formula & space group & functional & mean atomic volume [Å3/atom] & lab value \\
\hline
Cs1 F4 Rb1 & Cmmm & r2SCAN & 20 & - \\
Ge3 Nb3 Ta2 Ti1 & R3 & r2SCAN & 18 & - \\
Pd2 Te3 & C2/m & PBEsol & 23 & - \\
Ge3 Pt12 Si1 & P-42m & r2SCAN & 15 & - \\
Cl8 Na3 Pb2 & P-1 & r2SCAN & 28 & - \\
Co1 Ge2 Ir2 Pt1 Si6 & Pm & SOGGA & 15 & - \\
Ga4 In1 N2 P2 Sb1 & Imm2 & PBEsol & 18 & - \\
Pd1 Pt1 & P-6m2 & EAM (force field) & 15 & - \\
F1 H2 K2 Rb1 & I4/mmm & PBEsol & 22 & - \\
Al1 B3 N4 & R3m & HSE06 & 7 & - \\
Ti2PtNiAl2 & P-6m2 & r2SCAN+rVV10 & 14 & - \\
Ge1 Hg2 P4 Sn1 & I-4 & BEEF-vdW & 25 & - \\
Al3 Ga2 N5 & I4/mmm & PBEsol & 9 & - \\
Cu1 Nb10 Rh1 & C2/m & HISS+SOC & 17 & - \\
MgTe & Fm-3m & PET-OMat-S (machine-learned potential) & 27 & MgTe (P63mc): volume = 32.42 Å³/atom (diffraction) \\
In1 Sb3 Se2 Te4 & Pm & HSE06+D3 & 30 & - \\